DFT-PBE run on rhombohedral PbMgSe2 (R-3m) finished: V/N = 25.4 Å^3/atom
HSE06@PBE run on ZnCdSe2 (P-4m2) finished: computed band gap = 1.74 eV [measured: ZnCdSe2 (alloy, F-43m): band gap = 2.1 eV (experimental value quoted from Adachi's 2009 compilation)]